InGaAlPTe$_{3}$ (Cm, No. 8) by vdW-DF3-opt1 -> energy of mixing from Ga2AlPTe3 and In2AlPTe3 in the Cm structure 0.379 meV/atom
Mg$_{3}$Cd$_{2}$ZnS$_{6}$ (P-4m2, No. 115) by GGA-PBEsol -> hole mass (harmonic mean over directions) 0.510 m_e, shear modulus (Hill average) 19.46 GPa, Young's modulus (Hill average) 52.83 GPa, elastic constant C11 95.24 GPa, elastic constant C12 36.03 GPa
Sr$_{3}$Lu$_{4}$O$_{9}$ (R32, No. 155) by GGA-PBEsol -> elastic constant C13 62.42 GPa, elastic constant C33 237.3 GPa, elastic constant C44 42.71 GPa, Poisson's ratio (Hill average) 0.305, longitudinal speed of sound in a polycrystal 5.113 km/s, transverse speed of sound in a polycrystal 2.710 km/s
RbAlSe2 (I4/mcm) by r²SCAN -> volume 28.3 Å³ per atom
Cd$_{2}$ZnSe$_{3}$ (Cc, No. 9) by HSE -> calculated band gap 1.71 eV [experiment: Cd2ZnSe3 (alloy, P63mc): band gap = 1.99 eV (295 K, photoluminescence)]
KSbTe$_{2}$ (R-3m, No. 166) by r²SCAN -> density 4.816 g/cm³, mean distance to the nearest neighbour 3.212 Å, lattice constant a 4.479 Å, lattice constant c 24.77 Å, mean distance from the K site to its 6 nearest neighbours 3.536 Å
Pt$_{5}$In (P-62m, No. 189), -1.6% biaxial strain in the (0001) plane by vdW-DF-cx -> volume 15.6 Å³ per atom
L12 Fe$_{3}$Pt (Pm-3m, No. 221), -3% biaxial strain in the (111) plane by HSE -> net moment 2.45 μB per atom [experiment: unstrained Fe3Pt (Cu3Au (L1_2) type, ordered, Pm-3m): saturation moment per atom = 2.2 μB (extrapolated to 0 K, magnetization)]
Cd$_{2}$Ga$_{2}$O$_{5}$ (R3m, No. 160) by GGA-PBEsol -> energy of formation -1.41 eV per atom
ilmenite-type lithium metaniobate by AM05 -> mean electronic relative permittivity 4.485, long-wavelength refractive index (mean over directions) 2.118, birefringence (extraordinary less ordinary index) -0.442 [experiment: LiNbO3 (R3c): electronic permittivity = 4.5 (single crystal, at 1060 nm, square of refractive index at 1.06 um), refractive index = 2.2 (at 1060 nm, 298 K), size of the birefringence = 0.09 (single crystal, at 589 nm)]
RhPd5 (P4/mmm) by PET-OMat-S (machine-learned potential) (remark: without LO-TO splitting) -> top optical phonon 216 cm⁻¹
copper zinc tin selenide (Cu$_{2}$ZnSnSe$_{4}$) (I-42m, No. 121) by PET-OMAD-S (machine-learned potential) -> shear modulus (Hill average) 24.07 GPa, Young's modulus (Hill average) 64.07 GPa, elastic constant C11 82.06 GPa, elastic constant C12 53.97 GPa, elastic constant C13 53.69 GPa, elastic constant C33 81.68 GPa
Ru$_{4}$NiPdAl$_{4}$ (Amm2, No. 38), -1.5% uniaxial strain along [001] by r²SCAN (remark: without LO-TO splitting) -> top optical phonon 367 cm⁻¹
ordered Sr$_{2}$OI$_{0.5}$Br$_{1.5}$ (Cm, No. 8) by WC -> volume 27.7 Å³ per atom
In3GaAs4 (Amm2) by WC -> volume 28.3 Å³ per atom
CrPt2Pd (P4/mmm) by HSE12 -> density of states within about 0.2 eV of the Fermi level 0.543 states/eV per atom, spin polarisation near the Fermi level 54.58 %, largest spin moment on one atom 3.633 μB
ordered Na$_{2}$SnSe$_{1.5}$S$_{0.5}$Te (P1, No. 1) by r²SCAN0 -> calculated band gap 3.45 eV
TaMoIr$_{2}$ (I-4m2, No. 119), on the lattice of TaFeIr2 by r²SCAN (remark: without LO-TO splitting) -> top optical phonon 226 cm⁻¹
AlB2-type titanium diboride, +1.2% biaxial strain in the (10-10) plane by HSE -> calculated band gap 0.00 eV [experiment: unstrained TiB2 (P6/mmm): band gap = 0 eV (a metal, no gap)]
Rb$_{2}$AuCl (Cmcm, No. 63), -2.4% uniaxial strain along [010] by r²SCAN -> energy relative to the unstrained cell 1.835 meV/atom, uniaxial stress, positive in tension -0.691 GPa
CsTlBr$_{2}$ (R-3m, No. 166) by GGA-PBEsol -> shear modulus (Hill average) 6.43 GPa, Young's modulus (Hill average) 17.06 GPa, elastic constant C11 24.74 GPa, elastic constant C12 10.15 GPa, elastic constant C13 14.51 GPa
AuCuSb$_{2}$ (Amm2, No. 38) by PET-OMat-S (machine-learned potential) -> shear modulus (Hill average) 20.28 GPa, Young's modulus (Hill average) 55.12 GPa, Poisson's ratio (Hill average) 0.359, longitudinal speed of sound in a polycrystal 3.239 km/s, transverse speed of sound in a polycrystal 1.520 km/s, elastic Debye temperature 177.0 K
CdHgZnTe$_{3}$ (P3m1, No. 156) by PET-MAD-S 1.6 (machine-learned potential) -> lowest optical phonon at the zone centre (negative if imaginary) 22.98 cm⁻¹, mean lattice thermal conductivity at 300 K 1.786 W/(m K), lattice thermal conductivity across the c axis at 300 K 2.071 W/(m K), lattice thermal conductivity along the c axis at 300 K 1.215 W/(m K), mean lattice thermal conductivity at 300 K with a single isotope of each element 1.802 W/(m K)
Ac2NOCl (P3m1) by GGA-PBEsol -> volume 22.6 Å³ per atom